Formula & Space group & Case & Functional & Remark & Result & lab value \\
\hline
zinc oxide (ZnO) & #216 & - & PET-OMat-S (machine-learned potential) & - & arithmetic mean of the Voigt and Reuss shear moduli 41.16 GPa; Young's modulus (Voigt–Reuss–Hill average) 111.5 GPa; C$_{11}$ 156.7 GPa; C$_{12}$ 113.7 GPa; C$_{44}$ 63.46 GPa; Poisson's ratio ν$_H$ in the Hill approximation 0.355 & ZnO (P63mc): shear modulus = 47 GPa, Young's modulus = 120 GPa (303 K), Poisson's ratio = 0.345 (isotropic average of measured elastic constants) \\
indium gallium aluminum phosphide (In$_4$GaAlP$_6$) & #156 & - & PET-MAD-S 1.6 (machine-learned potential) & - & arithmetic mean of the Voigt and Reuss shear moduli 35.05 GPa; Young's modulus (Voigt–Reuss–Hill average) 89.97 GPa; C$_{11}$ 118.0 GPa; C$_{12}$ 50.86 GPa; C$_{13}$ 34.50 GPa; C$_{33}$ 148.0 GPa & - \\
GeSi5 & P2/m & - & SevenNet-0 (machine-learned potential) & - & lowest Γ-point phonon frequency excluding acoustic modes (imaginary reported as negative) 88.80 cm⁻¹ & - \\
ZrHfGe$_2$O$_8$ & #35 & - & LDA & doubtful: it includes the strain energy of another functional's geometry & formation energy per atom -2.9 eV atom⁻¹ & - \\
8H-ZnS & - & +1.2% isotropic strain within the (0001) plane & r²SCAN & doubtful: the result may have an error that comes from the set-up or the analysis & harmonic mean of the directional hole effective masses 0.440 mₑ & unstrained ZnS (phase not stated): hole mass = 0.59 m_e \\
TaK$_2$AsO$_6$ & #225 & - & GGA-PBEsol & - & compression modulus 195 GPa & - \\
Ba3ZrTi2O9 & P4mm & +2.4% uniaxial strain along [100], other dimensions held & GGA-PBEsol & - & mean NN distance 2.154 angstrom; shortest center-to-vertex distance in the Ti coordination polyhedron 1.871 angstrom; largest Ti–ligand distance in the first coordination shell 2.076 angstrom & - \\
CdSiO$_3$ & #155 & - & GGA-PBEsol & - & lowest Γ-point phonon frequency excluding acoustic modes (imaginary reported as negative) 25.58 cm⁻¹; relative permittivity ε$_r$ (electronic contribution, averaged over directions) 4.312; n$_{avg}$ (long-wavelength limit, mean over directions) 2.077; birefringence Δn (n$_e$ − n$_o$) -0.116 & CdSiO3 (orthorhombic): refractive index = 1.739 (at 589 nm) \\
LiGa$_3$ intermetallic & #221 & - & rev-vdW-DF2 & - & average volume per atom 17 Å³/atom & - \\
lead germanide (PbGe) & #216 & +2.25% isotropic strain within the (110) plane & GGA-PBE & - & average volume per atom 34 Å³/atom & - \\
PtCu$_2$ intermetallic & #225 & in the PtAl$_2$ lattice & GGA-PBEsol & - & compression modulus 87 GPa & - \\
Pb$_8$S$_3$Se$_5$ & #6 & +1.6% biaxial (001) strain at constant perpendicular cell length & GGA-PBEsol & - & CBM effective mass 0.12 mₑ & - \\
titanium molybdenum nitride (TiMoN$_2$) & #194 & at 16 GPa & GGA-PBEsol & without LO-TO splitting & ω$_{max}$(Γ) 673 cm⁻¹ & - \\
CaCu5-type Cu$_5$Sr & #191 & +3% isotropic strain within the (0001) plane & PET-OMat-S (machine-learned potential) & - & strain energy 8.858 meV per atom; mean in-plane stress (negative in compression) 2.809 GPa & - \\
MnCoNi intermetallic & #156 & -1.5% isotropic strain within the (0001) plane & MACE-MPA-0 (machine-learned potential) & - & average volume per atom 11 Å³/atom & - \\
zirconium titanium nitride (ZrTi$_2$N$_3$) & #71 & - & GGA-PBE & - & formation energy per atom -1.7 eV atom⁻¹ & - \\
lithium cadmium strontium hydride (Li$_2$CdSrH$_6$) & #123 & - & GGA-PBEsol & doubtful: the cell is unstable against strain in DFT & C$_{11}$ 89.49 GPa; C$_{12}$ 27.27 GPa; C$_{13}$ 26.58 GPa; C$_{33}$ 109.8 GPa; C$_{44}$ -30.08 GPa & - \\
Rb2KInF6 & Fm-3m & +3.6% biaxial strain in the (001) plane, other dimensions held & r²SCAN & - & computed min. direct gap 6.111 eV & - \\
Tl$_2$CO$_3$ & #12 & +3% isotropic strain within the (010) plane & AM05 & - & computed min. direct gap 2.286 eV & - \\
bcc W & - & - & GGA-PBE & - & mean density of states in a window of roughly ±0.2 eV centred on E$_F$ 0.448 states/eV per atom; average electron speed at the Fermi level 8.085 10⁵ m/s & - \\
GeBi$_2$Sb$_2$Te$_7$ & #156 & -1% isotropic strain within the (0001) plane & rev-vdW-DF2 & - & average volume per atom 32 Å³/atom & - \\
scandium aluminum nitride (ScAlN$_2$) & #156 & - & PBE0 & - & computed min. direct gap 4.978 eV & - \\
Pd$_3$Ag$_3$Sn$_2$ intermetallic & #25 & - & MACE-MPA-0 (machine-learned potential) & - & lowest Γ-point phonon frequency excluding acoustic modes (imaginary reported as negative) 49.05 cm⁻¹ & - \\
PtNi$_3$Al$_4$ intermetallic & #6 & - & GGA-PBE & - & mean density of states in a window of roughly ±0.2 eV centred on E$_F$ 0.359 states/eV per atom & - \\